Formula	Space group	Case	Method	Remark	Maximum zone-center phonon frequency (no LO-TO splitting) [cm^-1]	lab value
cubic KTaO3	-	[001]–[110] shear strain: +2.4%	DFT (r2SCAN)	without LO-TO splitting	542	unstrained KTaO3 (Pm-3m): highest zone-centre phonon = 546 cm⁻¹ (single crystal, 300 K, hyper-Raman scattering)
CdZnGe2Bi4	I-4	-3% biaxial strain in the (001) plane	DFT-PBEsol	without LO-TO splitting	190	-
InGaAl2Sb4	P-42m	-	DFT (r2SCAN)	without LO-TO splitting	318	-
EuMoCoP2	I-4m2	constrained to the EuFeCoP2 lattice	DFT (r2SCAN)	without LO-TO splitting	453	-
GaAl7N4Sb4	R3m	-	PET-OMAD-S (machine-learned potential)	without LO-TO splitting	737	-
SnCGeSi5	Pmm2	-	hybrid DFT (HSE06)	without LO-TO splitting	690	-
TiTaCr4	F-43m	ε_biax = -2% in the (110) plane	DFT-PBEsol	without LO-TO splitting	444	-
HfZrIn	P4/nmm	(110)-plane biaxial strain: -3.6%, cell clamped out of plane	DFT-PBEsol	without LO-TO splitting	225	-
TiPtAuAg	I-4m2	-	PET-MAD-S 1.6 (machine-learned potential)	without LO-TO splitting	204	-
PbZnS2	Pmn21	-	optPBE-vdW	without LO-TO splitting	316	-
AlGa2P2Sb	Cm	(100)-plane biaxial strain: +2%, cell clamped out of plane	DFT-PBEsol	without LO-TO splitting	404	-
LiNbRhGa	F-43m	-	DFT-PBEsol	without LO-TO splitting	439	-